Simulation summary

1. Ca₂Sn (dicalcium stannide) (P6₃/mmc): r2SCAN+rVV10 E_f -0.8 eV per atom
2. Fe₂RuAl (F4̄3m), compare: mixture: GGA-PBEsol GGA-PBEsol bandgap Eg 0.00 eV
3. Ni₂CoMnO₆ (R3): r2SCAN+U calculated density 5.82 g cm⁻³, E_compound − E_competing phases 38 meV/atom
4. InSbTe₃ (P2₁/m): r2SCAN+rVV10 volume per atom 32 Å³/atom
5. TlLaSe2 (P63/mmc): r2SCAN+rVV10 electron density-of-states effective mass 3.48 mₑ, smallest principal value of the conduction-band effective mass tensor 1.02 mₑ, maximum directional electron effective mass 1.59 mₑ, energy of the next band above the CBM at the same k-point, relative to the CBM 0.20 eV, DOS effective mass md* for holes 0.40 mₑ, minimum eigenvalue of the hole effective-mass tensor 0.29 mₑ
6. MgTe (magnesium telluride) (Fm3̄m): HSE calculated minimum vertical gap between the valence and conduction bands 3.08 eV, calculated density 4.83 g cm⁻³, E_compound − E_competing phases 70 meV/atom [experimental value: MgTe (F-43m): band gap = 3.5 eV (quoted in the Experimental column of Table 1); MgTe (wurtzite, P63mc): density = 3.85 g/cm³]
7. MgSO4 (Cmcm), gap: G0W0: the Bethe-Salpeter equation (on r2SCAN's bands) BSE binding energy of the lowest singlet exciton 1.149 eV, energy of the first bright exciton relative to the lowest singlet exciton 1116 meV, offset above S1 of the lowest singlet exciton that is not optically dark 654 meV, singlet–triplet exchange splitting of the lowest exciton 473.2 meV
8. Hg₃Sb₂F₁₂ (P1̄), start: r²SCAN: G₀W₀@r2SCAN lowest direct QP gap from one-shot GW starting from r2SCAN 4.62 eV, energy of the minimum direct gap above Eg in r²SCAN-based G₀W₀ 0.02 eV
9. K3As (P63/mmc): HSE calculated bandgap energy 0.7 eV
10. MoSe2 (P-6m2): r2SCAN+D4 calculated density 6.11 g cm⁻³, E_compound − E_competing phases 23 meV/atom [experimental value: MoSe2 (hexagonal, P63/mmc): density = 6.9 g/cm³ (298 K)]
11. ScFeGe (P6̄2m): r²SCAN calculated density 5.87 g cm⁻³, E_compound − E_competing phases 23 meV/atom, cohesive energy 4.76 eV per atom, N(EF) 0.24 per eV per atom
12. BaTc₂P₂ (I4/mmm): r²SCAN volume per atom 20 Å³/atom
13. KLaBi2O6 (R3): HSE calculated bandgap energy 1.2 eV
14. Cu₂MoTe₄ (I4̄2m): r2SCAN+rVV10 with independent particles and HSE06's gap independent-particle electronic dielectric constant 13.32, spread in the absorption edge across light polarizations 0.41 eV, α(589 nm) 45.87 per μm
15. NaTlCO₃ (C2/m): r2SCAN+rVV10 (remark: without LO-TO splitting) highest Γ-point phonon frequency 1437 cm-1
16. TaO(AsO₄) (Pnma): GGA-PBEsol volume per atom 14 Å³/atom
17. NbO(PO₄) (niobyl phosphate) (P4/n): r²SCAN high-frequency dielectric constant 3.81, frequency of the lowest Γ-point optical mode 72 cm-1, highest zone-centre vibrational frequency including the LO shift 1227 cm-1
18. Cu3AuI4 (P-43m): r2SCAN+D4 E_f -0.1 eV per atom
19. BaZn₂S₃ (Pmn2₁): r²SCAN total magnetic moment per atom 0.0 μB per atom
20. Nb₄C₂PCl₂ (R3m), wavelength: 633, thickness: 10: r2SCAN+rVV10, from the optical spectrum Drude plasma frequency 4.01 eV
21. BaAcPt₂Sb₂ (P3̄m1): r²SCAN electrical resistivity at 300 K 28 micro-ohm cm
22. LiAgGe₂Te₃ (R3m): r2SCAN+rVV10 total magnetic moment per atom 0.0 μB per atom
23. Sr₃In₂P₄ (Pnnm): r2SCAN+rVV10 total magnetic moment per atom 0.0 μB per atom
24. Hf₂IrSi (Amm2): a learned potential, on a structure that the potential relaxed and DFT didn't V_MLIP (MLIP-relaxed geometry, not DFT-relaxed) 17.87 Å³/atom, MLIP formation energy (MLIP-relaxed structure, no DFT relaxation) -0.887 eV per atom, energy relative to competing phases from a machine-learning potential, on a geometry optimized with the potential but not with DFT 76 meV/atom
25. HfZrH₂ (Pmmm): r²SCAN calculated bandgap energy 0.0 eV
26. Nb₃Se₄ (P6₃/m): r²SCAN transport spin polarization (negative if minority spins dominate) 0.0 %, smallest principal plasma frequency 0.54 eV, intraband plasma frequency maximised over crystal directions 2.80 eV, resistivity–MFP product 47.0 10⁻¹⁶ Ω m², (ρλ)_min (best transport axis) 17.5 10⁻¹⁶ Ω m², worst-axis ρλ product 295.8 10⁻¹⁶ Ω m²
27. CaGeSiO5 (C2/c): HSE volume per atom 11 Å³/atom
28. Li₃PO₂S₂ (P2₁/c), gap: G0W0, wavelength: 237, thickness: 500: r2SCAN+rVV10 with independent particles and G0W0's gap, where absorption reaches 1 per μm (remark: by direct transitions alone, 0.20 eV above the indirect gap) E(α = 1 μm⁻¹) 6.37 eV
29. Lu₂O₂IBr (P4/nmm): r²SCAN electron density-of-states effective mass 3.91 mₑ, smallest principal value of the conduction-band effective mass tensor 1.38 mₑ, energy of the next band above the CBM at the same k-point, relative to the CBM 0.00 eV, DOS effective mass md* for holes 4.13 mₑ, minimum eigenvalue of the hole effective-mass tensor 0.46 mₑ, energy separation to the next band at the valence band maximum 0.06 eV
30. Ta₃O₇F (Cmmm): r2SCAN+rVV10 total magnetic moment per atom 0.0 μB per atom
31. Rb2Br3ClF2 (I4mm): HSE06 with spin-orbit coupling ΔEg (smallest vertical gap minus band gap, HSE06 with SOC) 0.00 eV, HSE06 energy gap without minus with spin-orbit interaction 0.05 eV
32. Mg₃ScO₃N (P4/nmm): DD-RSH-CAM calculated lowest direct band-to-band transition energy minus band gap in DD-RSH-CAM 0.00 eV